First-principles data

rock-salt aluminum arsenide by PW91 -> volume 19 Å³/atom; vs observed: AlAs (F-43m): volume = 22.67 Å³/atom (diffraction)
Li2AgBr3 (C2/m) by BLYP -> volume 24 Å³/atom
hexagonal Pt5La (No. 191) by rSCAN -> volume 19 Å³/atom; vs observed: volume = 18.42 Å³/atom (diffraction)
orthorhombic VMg3N3 (No. 63) by WC -> volume 12 Å³/atom
orthorhombic Ga3PAs2 (No. 44) by PET-OMat-S (machine-learned potential) -> volume 23 Å³/atom
orthorhombic NiCoHfY (No. 26), uniaxial [100] strain of +1.6% by DFT (PBE) -> volume 18 Å³/atom
monoclinic PtHfS4 (No. 10), +2.4% biaxial strain parallel to (100) by rev-vdW-DF2 -> volume 21 Å³/atom
KTaO3 (Pm-3m), +1.6% biaxial strain in the (001) plane by DFT (PBEsol) -> volume 13 Å³/atom; vs observed: unstrained KTaO3 (Pm-3m): volume = 12.69 Å³/atom (298 K, diffraction)
W7Nb (P-4m2), -0.8% uniaxial strain along [100] by GFN1-xTB (tight binding) -> volume 17 Å³/atom
orthorhombic Ni3CoSi8 (No. 65), uniaxial [010] strain of +4.5% by DFT (PBEsol) -> volume 13 Å³/atom
2H-aluminum nitride, +0.8% biaxial strain parallel to (11-20) by PBE+D3 -> volume 11 Å³/atom; vs observed: unstrained AlN (P63mc): volume = 10.43 Å³/atom (diffraction)
cubic TiZrBa2O6 (No. 225), initially in the Fm-3m phase by MACE-MPA-0+D3(BJ) (machine-learned potential) -> volume 14 Å³/atom
CdI2-type cobalt bromide, spin polarisation off by LDA+U -> volume 20 Å³/atom
tetragonal WHfSe5 (No. 107) by DFT (PBE) -> volume 41 Å³/atom
Cu3GeTe (Pmmm) by PET-OMAD-S (machine-learned potential) -> volume 18 Å³/atom
CoNi2Cu (I-4m2) by EAM (force field) -> volume 11 Å³/atom
SnNbH4 (R-3m) by PET-OMat-S (machine-learned potential) -> volume 9 Å³/atom
rhombohedral Li8SnO6 (octalithium stannate) (No. 148), +1% biaxial strain parallel to (10-10) by DFT (PBEsol) -> volume 9 Å³/atom; vs observed: unstrained Li8SnO6 (R-3): volume = 8.77 Å³/atom (diffraction)
tetragonal Ni3Co4Mn (No. 115), uniaxial [001] strain of -1% by DFT (PBE) -> volume 11 Å³/atom
tetragonal Pb2SSe (No. 123) by DFT (PBE) -> volume 29 Å³/atom
tetragonal Ti2SrCaO6 (No. 123), under 3 GPa by rigid-ion Morse (force field) -> volume 12 Å³/atom
Cu3Al (P-3m1) by EAM (force field) -> volume 13 Å³/atom
Fe3Co2Ni (P4/mmm), -3% biaxial strain in the (001) plane by PET-OMat-S (machine-learned potential) -> volume 11 Å³/atom
trigonal SnSi7C8 (No. 156), +1.2% biaxial strain parallel to (0001) by GFN1-xTB (tight binding) -> volume 12 Å³/atom
hcp sodium by r2SCAN meta-GGA -> volume 37 Å³/atom; vs observed: volume = 37.81 Å³/atom (5 K, diffraction)
M'-yttrium tantalate (No. 13), -1.2% biaxial strain parallel to (010) by PET-OMAD-S (machine-learned potential) -> volume 12 Å³/atom; vs observed: unstrained YTaO4 (P2/c): volume = 12.21 Å³/atom (diffraction)
cubic Cd2RuLi (No. 225) by DFT-LDA -> volume 16 Å³/atom
orthorhombic InVO4 (indium vanadate) (No. 63) by DFT (PBEsol) -> volume 14 Å³/atom; vs observed: volume = 13.53 Å³/atom (diffraction)
tetragonal Ga2NiSe4 (No. 121), +1% biaxial strain parallel to (001) by DFT (PBE) -> volume 25 Å³/atom
CaIn2Te4 (I-4) by SevenNet-l3i5+D3(BJ) (machine-learned potential) -> volume 34 Å³/atom
monoclinic SnGeSi2O8 (No. 5), uniaxial [100] strain of -1.6% by DFT (PBEsol) -> volume 15 Å³/atom
hexagonal CoFe2Mn (No. 187) by MEAM (force field) -> volume 12 Å³/atom